DFT results

AgCuO$_{2}$ in P2$_{1}$/c, monoclinic, temperature: 300
functional: Boltzmann equation in PET-MAD, on a structure that the potential relaxed and DFT didn't
remark: without scattering by electrons
mean lattice thermal conductivity at 300 K by the Boltzmann equation in a learned potential: 10.34 W/(m K)
lattice thermal conductivity in its best direction at 300 K by the Boltzmann equation in a learned potential: 13.27 W/(m K)
lattice thermal conductivity in its worst direction at 300 K by the Boltzmann equation in a learned potential: 8.20 W/(m K)
ratio of the best direction's lattice thermal conductivity to the worst's at 300 K by the Boltzmann equation in a learned potential: 1.62
mean lattice thermal conductivity with one isotope of each element at 300 K by the Boltzmann equation in a learned potential: 10.51 W/(m K)
lattice thermal conductivity along a at 300 K by the Boltzmann equation in a learned potential: 11.29 W/(m K)

ordered Ga$_{0.2}$Al$_{0.8}$N in P3m1, trigonal, temperature: 300, grain: 20
functional: Boltzmann equation in PET-MAD, on a structure that the potential relaxed and DFT didn't
mean lattice thermal conductivity at 300 K by the Boltzmann equation in a learned potential: 138.39 W/(m K)
mean lattice thermal conductivity with one isotope of each element at 300 K by the Boltzmann equation in a learned potential: 147.19 W/(m K)
mean width of the phonons, as a share of their frequency, at 300 K by the Boltzmann equation in a learned potential: 0.19 %
share of the heat-carrying phonons' scattering that is by four-phonon collisions at 300 K by the Boltzmann equation in a learned potential: 2.3 %
free path beyond which half of the heat is carried at 300 K by the Boltzmann equation in a learned potential: 131.5 nm
mean lattice thermal conductivity in grains of 20 nm at 300 K by the Boltzmann equation in a learned potential: 21.14 W/(m K)

ordered Ga$_{0.75}$Al$_{1.25}$O$_{3}$ in Cm, monoclinic, temperature: 300
functional: Boltzmann equation in PET-MAD, on a structure that the potential relaxed and DFT didn't
mean lattice thermal conductivity at 300 K by the Boltzmann equation in a learned potential: 19.12 W/(m K)
lattice thermal conductivity in its best direction at 300 K by the Boltzmann equation in a learned potential: 28.37 W/(m K)
lattice thermal conductivity in its worst direction at 300 K by the Boltzmann equation in a learned potential: 10.72 W/(m K)
ratio of the best direction's lattice thermal conductivity to the worst's at 300 K by the Boltzmann equation in a learned potential: 2.65
mean lattice thermal conductivity with one isotope of each element at 300 K by the Boltzmann equation in a learned potential: 19.31 W/(m K)
share of the lattice thermal conductivity that is tunnelling between modes at 300 K by the Boltzmann equation in a learned potential: 2.44 %

CaPd$_{3}$O$_{4}$ in Pm$\bar{3}$n, cubic, temperature: 300
functional: Boltzmann equation in PET-MAD, on a structure that the potential relaxed and DFT didn't
mean lattice thermal conductivity at 300 K by the Boltzmann equation in a learned potential: 11.14 W/(m K)
lattice thermal conductivity in its best direction at 300 K by the Boltzmann equation in a learned potential: 11.14 W/(m K)
lattice thermal conductivity in its worst direction at 300 K by the Boltzmann equation in a learned potential: 11.14 W/(m K)
ratio of the best direction's lattice thermal conductivity to the worst's at 300 K by the Boltzmann equation in a learned potential: 1.00
mean lattice thermal conductivity with one isotope of each element at 300 K by the Boltzmann equation in a learned potential: 11.64 W/(m K)
mean width of the phonons, as a share of their frequency, at 300 K by the Boltzmann equation in a learned potential: 1.60 %

AuSbTe in C2/c, monoclinic, temperature: 300
functional: Boltzmann equation in PET-MAD, on a structure that the potential relaxed and DFT didn't
mean lattice thermal conductivity at 300 K by the Boltzmann equation in a learned potential: 1.45 W/(m K)
lattice thermal conductivity in its best direction at 300 K by the Boltzmann equation in a learned potential: 2.16 W/(m K)
lattice thermal conductivity in its worst direction at 300 K by the Boltzmann equation in a learned potential: 0.65 W/(m K)
ratio of the best direction's lattice thermal conductivity to the worst's at 300 K by the Boltzmann equation in a learned potential: 3.33
mean lattice thermal conductivity with one isotope of each element at 300 K by the Boltzmann equation in a learned potential: 1.46 W/(m K)
mean width of the phonons, as a share of their frequency, at 300 K by the Boltzmann equation in a learned potential: 1.63 %

HgInPS in P3m1, trigonal, temperature: 300
functional: Boltzmann equation in PET-MAD, on a structure that the potential relaxed and DFT didn't
mean lattice thermal conductivity at 300 K by the Boltzmann equation in a learned potential: 2.84 W/(m K)
lattice thermal conductivity in its best direction at 300 K by the Boltzmann equation in a learned potential: 3.25 W/(m K)
lattice thermal conductivity in its worst direction at 300 K by the Boltzmann equation in a learned potential: 2.03 W/(m K)
ratio of the best direction's lattice thermal conductivity to the worst's at 300 K by the Boltzmann equation in a learned potential: 1.60
mean lattice thermal conductivity with one isotope of each element at 300 K by the Boltzmann equation in a learned potential: 2.85 W/(m K)
mean width of the phonons, as a share of their frequency, at 300 K by the Boltzmann equation in a learned potential: 3.05 %

Bi2Se3 in R-3m, temperature: 300, grain: 50
functional: Boltzmann equation in PET-MAD, on a structure that the potential relaxed and DFT didn't
mean lattice thermal conductivity at 300 K by the Boltzmann equation in a learned potential: 1.85 W/(m K)
lattice thermal conductivity in its best direction at 300 K by the Boltzmann equation in a learned potential: 2.39 W/(m K)
lattice thermal conductivity in its worst direction at 300 K by the Boltzmann equation in a learned potential: 0.77 W/(m K)
ratio of the best direction's lattice thermal conductivity to the worst's at 300 K by the Boltzmann equation in a learned potential: 3.08
mean lattice thermal conductivity with one isotope of each element at 300 K by the Boltzmann equation in a learned potential: 1.86 W/(m K)
mean width of the phonons, as a share of their frequency, at 300 K by the Boltzmann equation in a learned potential: 3.85 %
measured: thermal conductivity 0.024 W/(cm K) (298 K, lattice part)

Zn2Pt3O8 in R-3m, temperature: 300
functional: Boltzmann equation in PET-MAD, on a structure that the potential relaxed and DFT didn't
mean lattice thermal conductivity at 300 K by the Boltzmann equation in a learned potential: 23.10 W/(m K)
lattice thermal conductivity in its best direction at 300 K by the Boltzmann equation in a learned potential: 31.23 W/(m K)
lattice thermal conductivity in its worst direction at 300 K by the Boltzmann equation in a learned potential: 6.85 W/(m K)
ratio of the best direction's lattice thermal conductivity to the worst's at 300 K by the Boltzmann equation in a learned potential: 4.56
mean lattice thermal conductivity with one isotope of each element at 300 K by the Boltzmann equation in a learned potential: 23.56 W/(m K)
mean width of the phonons, as a share of their frequency, at 300 K by the Boltzmann equation in a learned potential: 1.49 %

MgO in P6$_{3}$/mmc, hexagonal, temperature: 300
functional: Boltzmann equation in PET-OMAD, on a structure that the potential relaxed and DFT didn't
mean lattice thermal conductivity at 300 K by the Boltzmann equation in a learned potential: 74.33 W/(m K)
lattice thermal conductivity in its best direction at 300 K by the Boltzmann equation in a learned potential: 121.17 W/(m K)
lattice thermal conductivity in its worst direction at 300 K by the Boltzmann equation in a learned potential: 50.91 W/(m K)
ratio of the best direction's lattice thermal conductivity to the worst's at 300 K by the Boltzmann equation in a learned potential: 2.38
mean lattice thermal conductivity with one isotope of each element at 300 K by the Boltzmann equation in a learned potential: 79.73 W/(m K)
mean width of the phonons, as a share of their frequency, at 300 K by the Boltzmann equation in a learned potential: 0.76 %
measured: MgO (Fm-3m): thermal conductivity 53 W/(m K) (300 K, time-domain thermoreflectance)